{"formula": "ZrTi3O8", "sg": "P-4m2", "case": "-2.4% biaxial strain in the (001) plane", "xc": "rigid-ion Morse (force field)", "E_strain [meV/atom]": 15.62, "direction-averaged in-plane stress σip (positive for tension) [GPa]": -8.580}
{"formula": "Li1 Mg2 Pt1", "sg": "No. 225", "case": "+1% biaxial strain in the (001) plane", "xc": "PBEsol", "average volume per atom [Å^3/atom]": 16.2}
{"formula": "Ag2 Ca1 O2", "sg": "No. 141", "xc": "MACE-MPA-0 (machine-learned potential)", "average volume per atom [Å^3/atom]": 16.1}
{"formula": "C1 Nb1 Ta1", "sg": "No. 164", "case": "+0.75% biaxial strain in the (11-20) plane", "xc": "PBE", "remark": "without LO-TO splitting", "highest optical phonon frequency at Γ [1/cm]": 629}
{"formula": "Fe2PtNi", "sg": "Pmmm", "case": "+3% biaxial strain in the (001) plane", "xc": "SevenNet-0 (machine-learned potential)", "average volume per atom [Å^3/atom]": 12.9}
{"formula": "Nb1 O4 Ti1", "sg": "No. 29", "case": "-2.4% biaxial strain in the (100) plane", "xc": "PBE", "average volume per atom [Å^3/atom]": 11.5}
{"formula": "rubidium nickel chloride", "sg": "No. 194", "case": "-1% uniaxial strain along [0001]", "experiment": "unstrained RbNiCl3 (P63/mmc): volume 24.74 Å³/atom (diffraction)", "xc": "PET-OMat-S+D3(BJ) (machine-learned potential)", "average volume per atom [Å^3/atom]": 23.9}
{"formula": "Hf1 O8 Si2 Sn1", "sg": "No. 47", "xc": "MACE-MPA-0 (machine-learned potential)", "polycrystalline shear modulus in the Voigt-Reuss-Hill approximation [GPa]": 110.7, "Hill Young's modulus EH [GPa]": 281.8}
{"formula": "Ge2 Sn1", "sg": "No. 156", "xc": "PBE", "density of states within about 0.4 eV of the Fermi energy [states/eV per atom]": 0.146}
{"formula": "ordered Hf0.5Zr0.5Nb2N3", "sg": "No. 12", "xc": "PBEsol", "density of states within about 0.4 eV of the Fermi energy [states/eV per atom]": 0.345}
{"formula": "Ta3Pt3Ge2Si", "sg": "P-6", "xc": "PBEsol", "average volume per atom [Å^3/atom]": 15.6}
{"formula": "Ca1 O6 Pb1 Ti2", "sg": "No. 121", "xc": "SevenNet-0 (machine-learned potential)", "remark": "without LO-TO splitting", "highest optical phonon frequency at Γ [1/cm]": 769}
{"formula": "tetragonal hafnia", "case": "-1.5% biaxial strain in the (001) plane, other dimensions held", "xc": "SCAN", "conduction-band effective mass [m_e]": 0.86}
{"formula": "Pt2Ni2SiGe3", "sg": "Pm", "xc": "AM05", "density of states within about 0.2 eV of the Fermi energy [states/eV per atom]": 0.369}
{"formula": "vanadium", "sg": "No. 229", "case": "at 5 GPa", "experiment": "V (Im-3m) at ambient pressure: volume 13.86 Å³/atom (diffraction)", "xc": "PET-MAD-S 1.6 (machine-learned potential)", "average volume per atom [Å^3/atom]": 12.9}
{"formula": "In2AsAlN4", "sg": "Pm", "xc": "LDA", "remark": "doubtful: the gap is so narrow that the bands may be inverted", "hole effective mass (harmonic mean over directions) [m_e]": 0.682}